First-principles data

PdZr4Si [#124] / r²SCAN / states at the Fermi level 0.64 per eV per atom
C11H15Cl2NO2 [#4] / r2SCAN+rVV10 / elastic constant (C46) 0.9 GPa
RhMg3 [#185] / r²SCAN / volume 18.4 Å³ per atom; vs experiment: volume 18.62 Å³/atom (diffraction)
Sc2K2As2O [#139] / r²SCAN / hole mass (in the ab plane) 1.2 m_e / hole mass (along c) 0.60 m_e
HgAgAt2 [#2] / r2SCAN+rVV10 / theoretical least direct gap 1.67 eV / theoretical band gap with spin-orbit coupling 0.98 eV / theoretical least direct gap with spin-orbit coupling 1.15 eV
MoTa3Zr2 [#166] / r²SCAN / unscreened plasma energy of free electrons 3.73 eV / least unscreened plasma energy over polarisations 3.61 eV / lowest plasmon 19.07 eV / sunlight absorbed by an opaque piece 38 % / daylight through a 10 nm film 14 % / width of hyperbolic range 0.00 eV
Pd12Fe3Cr [#123] / r²SCAN / mean Bader charge (Cr) 1.00 e / mean Bader charge (Fe) 0.84 e / mean Bader charge (Pd) -0.29 e
Pd2Fe [#164] / r²SCAN (remark: metallic, and in good metals electrons carry most of the heat) / bulk over shear modulus 2.82 / longitudinal sound speed 4.97 km/s / transverse sound speed 2.44 km/s / mean sound speed 2.74 km/s / Debye temperature 337 K / minimum lattice thermal conductivity 0.93 W/(m K)
Sn4Pd2Rh2La3 [#71] / r²SCAN / electrons per atom (filled shells, Pd 4d) 9.3 / band centre from the Fermi level (filled shells, Pd 4d) -3.07 eV / electrons per atom (filled shells, Sn 5s) 1.3 / band centre from the Fermi level (filled shells, Sn 5s) -7.75 eV / electrons per atom (filled shells, Sn 5p) 2.8 / band centre from the Fermi level (filled shells, Sn 5p) -2.57 eV
C12H16BrNO3 [#2] / r2SCAN+rVV10 / electron density of states mass 5.6 m_e / effective density of conduction states at 300 K 3.3e+20 per cm³ / distance to the next conduction band 0.17 eV / hole density of states mass 24 m_e / effective density of valence states at 300 K 2.9e+21 per cm³ / distance to the next valence band 0.01 eV
Au3Rb3Sb2 [#166] / r2SCAN+rVV10 / bulk over shear modulus 2.33 / longitudinal sound speed 2.24 km/s / transverse sound speed 1.17 km/s / mean sound speed 1.31 km/s / Debye temperature 122 K / minimum lattice thermal conductivity 0.25 W/(m K)
Pt2Rh3La8 [#12] / r²SCAN / states at the Fermi level per eV per atom of its element (La 5d) 0.88 / states at the Fermi level per eV per atom of its element (La 4f) 0.075 / states at the Fermi level per eV per atom of its element (Rh 4d) 0.13 / states at the Fermi level per eV per atom of its element (Pt 5d) 0.083
Nb3CrSe6 [#1] / r²SCAN / formation energy -0.94 eV per atom
VZn2O4 [#91] / r2SCAN+U / field gradient Vzz (V) -10.0 ×10²¹ V/m² / field gradient's asymmetry (V) 0.75 / quadrupole coupling size (V) 12.6 MHz / highest NQR line (V) 2.53 MHz
Bi2AlAu3 [#6] / r²SCAN / states at Fermi level with spin-orbit coupling 0.35 per eV per atom
Na3BP2 [#14] / HSE06 / theoretical band gap 2.61 eV
AlZn3Zr2 [#194] / r²SCAN / magnetic moment 0.00 μB per atom
Ru6Th2C5 [#127] / HSE06 / theoretical band gap 0.00 eV
SnNbF6 [C2/m] / r²SCAN / field gradient Vzz (Sn) 2.45 ×10²¹ V/m² / field gradient's asymmetry (Sn) 0.89 / field gradient Vzz (Nb) -12.5 ×10²¹ V/m² / field gradient's asymmetry (Nb) 0.49 / quadrupole coupling size (Nb) 96.6 MHz / highest NQR line (Nb) 15.8 MHz
Cu2Zr3Hf [#99] / r²SCAN / states at the Fermi level per eV per atom of its element (Hf 5d) 0.41 / states at the Fermi level per eV per atom of its element (Zr 4d) 0.50 / states at the Fermi level per eV per atom of its element (Cu 3d) 0.071
SnS2 (tin disulfide) [#166] / r2SCAN+rVV10 / electron mass (in the ab plane) 0.35 m_e / electron mass (along c) 0.62 m_e
ZnPt4Pd [#2] / r²SCAN / states at the Fermi level 1.02 per eV per atom
AlGa2La8 [#12] / r²SCAN / states at the Fermi level 0.79 per eV per atom
Bi2GeSe4 [#160] / r2SCAN+rVV10 / hole mass (in the ab plane) 0.64 m_e / hole mass (along c) 1.3 m_e